First-principles data

With DFT-PBE, we obtain for D023 HfAl3 (I4/mmm) (+3% biaxial strain in the (110) plane) a volume of 18.1 Å³ per atom.
Calculations on ScAlSb2 (P4/mmm) with DFT-r2SCAN yield a volume of 25.0 Å³ per atom.
With DFT-PBEsol, we obtain for HfN (P63/mmc) a volume of 11.4 Å³ per atom. In experiments on HfN (Fm-3m), the volume is 11.53 Å³/atom (diffraction).
Calculations on ordered W0.25Mo0.75Ru (P-6m2) with DFT-PBE yield a volume of 14.8 Å³ per atom.
Calculations on NbW2VSi5 (Cm) with rev-vdW-DF2 yield a volume of 14.2 Å³ per atom.
With DFT (LDA), we obtain for SnPtS4 (P2/m) ((001) plane strained biaxially by -2.25%) a volume of 18.5 Å³ per atom.
With PET-OMat-S+D3(BJ) (machine-learned potential), we obtain for InGa2Sb3 (C222) a volume of 30.8 Å³ per atom.
With rev-vdW-DF2, we obtain for W2Ti2SeSTe6 (Pm) (+0.75% biaxial strain in the (001) plane) a volume of 25.1 Å³ per atom.
With PET-MAD-S 1.6 (machine-learned potential), we obtain for Ga2Al3N5 (I-4m2) (at 6 GPa) a volume of 10.5 Å³ per atom.
Calculations on Cu2HgTiS4 (I-42m) with DFT-PBE yield a volume of 20.8 Å³ per atom.
With rev-vdW-DF2, we obtain for PbBr2 (Cmce) ((001) plane strained biaxially by -0.5%) a volume of 36.2 Å³ per atom. Experimentally, unstrained PbBr2 (Pnma) has a volume of 30.32 Å³/atom (diffraction).
With DFT-r2SCAN, we obtain for SrI2 (Fm-3m) ((001) plane strained biaxially by -1.5%) a volume of 42.3 Å³ per atom. When unstrained SrI2 (Pbca) is measured, the volume is 41.45 Å³/atom (diffraction).